DFT results

Compound & Symmetry & System & Theory & Remark & Computed bandgap energy [eV] & measured \\
\hline
4H-SiC & No. 186 & biaxially strained by -2.4% in the (0001) plane & PBEsol+D3(BJ) & - & 1.88 & unstrained SiC (4H, P63mc): band gap 3.2 eV (indirect) \\
La5ScO9 & P3m1 & - & DFT (LDA) & - & 3.21 & - \\
NaMoO3 & R-3c & started as R3c & DFT (PBEsol) & - & 0.00 & - \\
Ag₃SbSe₃ & No. 161 & in the unit cell of Ag₃AsSe₃ & AM05 & - & 0.45 & - \\
InGaSe2 & - & sheet & DFT (PBEsol) & - & 1.36 & - \\
GeBi₄Te₇ & No. 164 & - & DFT (PBE) & - & 0.41 & band gap 0.21 eV (powder, temperature dependence of resistivity in the intrinsic region) \\
Si₄GeCSn₂ & No. 8 & under biaxial strain of +1.5% in the (001) plane, other dimensions fixed & DFT (LDA) & - & 0.00 & - \\
Zn₂SiGeP₄ & No. 7 & - & DFT (PBEsol) & - & 0.96 & - \\
VTaO₅ & No. 107 & - & rev-vdW-DF2 & doubtful: the gap is so narrow that the bands may be crossed or inverted & 0.11 & - \\
Si₄C₃Ge & No. 115 & - & revPBE & - & 0.00 & - \\
LaGa5Al2O12 & R3 & - & HSE06@PBE & - & 4.31 & - \\
ordered Ge₁.₅Si₁.₅N₄ & No. 5 & - & PBE0@PBE & - & 5.20 & - \\
Sc5C3N & P63mc & - & DFT (LDA) & - & 0.00 & - \\
ZrPbO₃ & No. 221 & in the unit cell of PbTiO₃ & MS2 & - & 2.37 & - \\
PbCd₂Li₄GeS₈ & No. 6 & under 0.5 GPa & hybrid DFT (HSE06) & - & 2.43 & - \\
Ge₂SbGaTe₅ & No. 156 & uniaxial strain ε = +2.4% along [0001] & DFT (r2SCAN) & - & 0.00 & - \\